Simulation summary

monoclinic Rb2K2CsF5 (space group C2/m), -2% uniaxial strain parallel to [001] by r²SCAN (remark: without LO-TO splitting) => top optical phonon 248 cm-1
tetragonal SnIrSr (space group P4/nmm) by r²SCAN => volume 25.6 Å³/atom
tetragonal Sn2CGe (space group P-4m2) by r²SCAN => energy of formation 0.58 eV/atom
tetragonal ZnMg4Se5 (space group I-4m2) by r²SCAN => static permittivity 7.2
Hg3ZnS3Te (space group R3m) by HSE06 => volume 26.5 Å³/atom
monoclinic SiC (space group C2/m), -3.6% uniaxial strain parallel to [100] by HSE06 => volume 10.4 Å³/atom; vs measured: unstrained SiC (R3m): volume 10.33 Å³/atom (diffraction)
Ga3AsSb2 (space group P3m1) by HSE06 => volume 26.9 Å³/atom
tetragonal PtTiCaSrO6 (space group I-4) by SCAN+rVV10 (remark: doubtful) => hole mass (harmonic mean over directions) 1.906 m_e
monoclinic Zn2CdSeTe2 (space group P2), -1.2% uniaxial strain parallel to [010] by Stillinger-Weber (force field) (remark: doubtful: it relaxed to a cell whose proportions differ from the given one's by over 8%) => energy relative to the unstrained cell 0.719 meV/atom, uniaxial stress, positive in tension -0.720 GPa
YGa (space group Cmcm) by optB88-vdW+SOC => density of states within about 0.2 eV of the Fermi level 0.849 states/eV per atom
rhombohedral AgBa2O2F (space group R-3m) by PBEsol => energy of formation -2.31 eV/atom
rhombohedral In7P2As2Sb3 (space group R3m), +2.4% uniaxial strain parallel to [0001] by PBEsol => calculated band gap 0.00 eV
CuAgCoBr4 (space group I-4) by r²SCANh => largest spin moment on one atom 2.605 μB
BaNiPF (space group P4/nmm), +1.6% biaxial strain in the (001) plane by r²SCAN+SOC => volume 19.0 Å³/atom
La2O2Se (space group P-3m1) by r²SCAN => calculated smallest direct gap 2.916 eV
rhombohedral NiIr4 (space group R-3m) by HSE06 => volume 13.4 Å³/atom
cubic SrGeBr6 (space group Fm-3m) by HISS => volume 41.3 Å³/atom
MgRuRhSi (space group F-43m) by SevenNet-0 (machine-learned potential) (remark: without LO-TO splitting) => top optical phonon 344 cm-1
tetragonal BeCa3N2O (space group P4/mmm) by BLYP => mean electron mass 0.36 m_e
Lu2PdAg (space group P4/mmm) by PBEsol => bulk modulus 95 GPa
monoclinic GeSSe (space group Cc) by optB88-vdW => mean electron mass 0.64 m_e
hexagonal NiCrP (space group P-62m) by PBEsol => volume 10.9 Å³/atom
monoclinic Cd2MgCl6 (space group C2/m) by r²SCAN+D3(BJ) (remark: without LO-TO splitting) => top optical phonon 302 cm-1
2H beta-CuCNS by PBEsol => energy of formation 0.16 eV/atom
hexagonal Zn3SiAl (space group P63mc), cell parameters taken from Zn3GaAl by PBEsol (remark: doubtful: the k-mesh, or the interpolation on it, may be too coarse) => density of states within about 0.2 eV of the Fermi level 0.285 states/eV per atom
orthorhombic Mo3Ti (space group Immm) by PET-MAD-S 1.6 (machine-learned potential) => volume 15.7 Å³/atom
tetragonal PbSnZn2Sb4 (space group I-4) by SevenNet-l3i5 (machine-learned potential) => energy of formation -0.04 eV/atom
trigonal Al2AgAu2Sr (space group P-3m1) by SevenNet-l3i5 (machine-learned potential) => energy of formation -0.49 eV/atom
orthorhombic ZrSc3N4 (space group Cmmm) by HSE06 => volume 11.4 Å³/atom
rhombohedral Al5NP3As (space group R3m) by MACE-MPA-0 (machine-learned potential) => volume 19.1 Å³/atom
tetragonal NbSrNO2 (space group I4cm), -1% uniaxial strain parallel to [110] by HSE06 => mean transverse strain 0.348 %
RbTlHgS2 (space group P2/c) by optB88-vdW => volume 33.5 Å³/atom